{"formula": "Ca2Pd3", "sg": "Immm", "xc": "DFT (PBEsol)", "incompressibility [GPa]": 82}
{"formula": "Pt5S3Se5Te2", "sg": "P3m1", "case": "-1% biaxial strain in the (0001) plane", "xc": "HSE06+D3(BJ)", "remark": "doubtful: it relaxed to a cell whose proportions differ from the given one's by over 8%", "atomic volume [Å^3/atom]": 19}
{"formula": "IrCd2", "sg": "Fm-3m", "xc": "HSE06 hybrid DFT", "electronic DOS in a window of about ±0.2 eV centered on the Fermi energy [states/eV per atom]": 0.308, "Fermi velocity averaged over the Fermi surface [10⁵ m/s]": 8.033}
{"formula": "SrAl4S7", "sg": "C2/c", "xc": "r2SCAN+rVV10", "remark": "doubtful", "mh* (harmonic average over directions) [m₀]": 1.011}
{"formula": "Mo3SnS7Te", "sg": "P3m1", "case": "+1% uniaxial strain along [1-100], other dimensions held", "xc": "r2SCAN+rVV10", "calculated band gap [eV]": 0.0}
{"formula": "Rh2PtNiAl4", "sg": "R-3m", "case": "+1.5% shear strain between [1-100] and [0001]", "xc": "HSEsol", "calculated band gap [eV]": 0.0}
{"formula": "ZrNi2Si2", "sg": "I4/mmm", "case": "+1.2% biaxial strain in the (001) plane", "xc": "r2SCAN meta-GGA", "electronic DOS in a window of about ±0.2 eV centered on the Fermi energy [states/eV per atom]": 0.516, "elastic strain energy [meV/atom]": 2.863, "mean in-plane stress σ∥ (positive = tensile) [GPa]": 2.844}
{"formula": "TiCu4Al", "sg": "Cmmm", "xc": "optB86b-vdW", "remark": "doubtful: it includes the strain energy of another functional's geometry", "heat of formation [eV/atom]": -0.2}
{"formula": "MgCu2SnTeSe3", "sg": "Cm", "xc": "DFT (PBEsol)", "remark": "without LO-TO splitting", "highest Γ-point phonon frequency [cm⁻¹]": 286}
{"formula": "ordered AlP0.75As0.25", "sg": "R3m", "xc": "r2SCAN meta-GGA", "lattice constant a [Å]": 3.905, "cell length c [Å]": 38.27, "mass per unit volume [g/cm^3]": 2.719, "mean nearest-neighbour (NN) spacing [Å]": 2.378, "smallest first-neighbour distance of arsenic [Å]": 2.418, "longest As bond length in the first coordination shell [Å]": 2.452}
{"formula": "IrRhCdPb", "sg": "F-43m", "xc": "DFT-LDA", "remark": "without LO-TO splitting", "highest Γ-point phonon frequency [cm⁻¹]": 170}
{"formula": "LaAgO3", "sg": "Ama2", "xc": "DFT-LDA", "calculated band gap [eV]": 1.3}
{"formula": "LaCdGa2Al", "sg": "I-4m2", "xc": "PET-OMat-S (machine-learned potential)", "atomic volume [Å^3/atom]": 22}
{"formula": "ordered Sb2Te0.75S2.25", "sg": "Pm", "xc": "PET-OMat-S+D3(BJ) (machine-learned potential)", "heat of formation [eV/atom]": -0.3}
{"formula": "BSe", "sg": "P-3m1", "xc": "rev-vdW-DF2", "heat of formation [eV/atom]": -0.2}
{"formula": "Ba2NaIn", "sg": "Immm", "xc": "HSE06 hybrid DFT", "electronic DOS in a window of about ±0.4 eV centered on the Fermi energy [states/eV per atom]": 0.802}
{"formula": "AgBi3S6", "sg": "P-1", "case": "+1.6% uniaxial strain along [010], other dimensions held", "xc": "DFT (PBEsol)", "lowest zone-center optical phonon frequency (negative if imaginary) [cm⁻¹]": 28.55}
{"formula": "AgCd2InS4", "sg": "I-42m", "xc": "TASK", "calculated band gap [eV]": 2.0}
{"formula": "Hf3TiAl2C2", "sg": "P3m1", "xc": "DFT (PBEsol)", "electronic DOS in a window of about ±0.2 eV centered on the Fermi energy [states/eV per atom]": 0.305, "modulus of rigidity (Hill average) [GPa]": 112.1, "aggregate Young's modulus Y (VRH) [GPa]": 266.5, "c11 [GPa]": 305.0, "c12 [GPa]": 65.81, "c13 [GPa]": 68.81}
{"formula": "Pb2MgSnSe4", "sg": "P2/m", "case": "+1.5% uniaxial strain along [010]", "xc": "CHGNet 0.3.0 (machine-learned potential)", "remark": "without LO-TO splitting", "highest Γ-point phonon frequency [cm⁻¹]": 114}
{"formula": "K5AuSb2", "sg": "R-3m", "xc": "TPSSh", "calculated band gap [eV]": 1.5}
{"formula": "Nb4Si3GeTe4", "sg": "I-42m", "xc": "HSE06+D3(BJ)", "calculated band gap [eV]": 0.0}
{"formula": "LiAg3In2Cl6", "sg": "C2", "xc": "r2SCAN meta-GGA", "atomic volume [Å^3/atom]": 25}
{"formula": "Rb3YI6", "sg": "R-3", "xc": "HSE06 hybrid DFT", "calculated minimum direct energy gap [eV]": 4.636, "modulus of rigidity (Hill average) [GPa]": 3.35, "aggregate Young's modulus Y (VRH) [GPa]": 8.92, "c11 [GPa]": 15.04, "c12 [GPa]": 8.07, "c13 [GPa]": 6.21}
{"formula": "Zr4Si2CN", "sg": "P-3m1", "xc": "DFT (PBEsol)", "lowest zone-center optical phonon frequency (negative if imaginary) [cm⁻¹]": 86.97}
{"formula": "Ba2GeSiN4", "sg": "I-4", "xc": "HSE06 hybrid DFT", "atomic volume [Å^3/atom]": 15}
{"formula": "La2NiCuGe2", "sg": "P-6m2", "xc": "DFT (PBEsol)", "c33 [GPa]": 116.9, "c44 [GPa]": 42.67, "directionally averaged bare plasma frequency [eV]": 2.980, "Drude plasma frequency for light polarized in the basal plane [eV]": 3.569, "unscreened plasma frequency along c [eV]": 1.079, "(ρλ)_avg over directions [10⁻¹⁶ Ω m²]": 25.18}
{"formula": "PbMgSSe", "sg": "R3m", "xc": "DFT-LDA", "heat of formation [eV/atom]": -1.0}
{"formula": "Sc4Au3In", "sg": "R-3m", "case": "+1% biaxial strain in the (10-10) plane", "xc": "r2SCAN meta-GGA", "lattice constant a [Å]": 4.818, "cell length c [Å]": 23.99, "mass per unit volume [g/cm^3]": 9.059, "mean nearest-neighbour (NN) spacing [Å]": 2.886, "smallest first-neighbour distance of scandium [Å]": 2.849, "longest Sc bond length in the first coordination shell [Å]": 3.641}
{"formula": "Cr3Rh", "sg": "Pm-3m", "xc": "HSE12", "calculated band gap [eV]": 0.0, "lab value": "Cr3Rh (A15, Pm-3n): band gap = 0 eV (a metal, no gap)"}
{"formula": "rock-salt GaTe", "sg": "Fm-3m", "case": "-3% uniaxial strain along [111]", "xc": "revTPSS", "atomic volume [Å^3/atom]": 24, "lab value": "unstrained GaTe (C2/m): volume = 29.94 Å³/atom (diffraction)"}
{"formula": "Cd2HgS3", "sg": "P-4m2", "xc": "r2SCAN meta-GGA", "remark": "without LO-TO splitting", "highest Γ-point phonon frequency [cm⁻¹]": 286}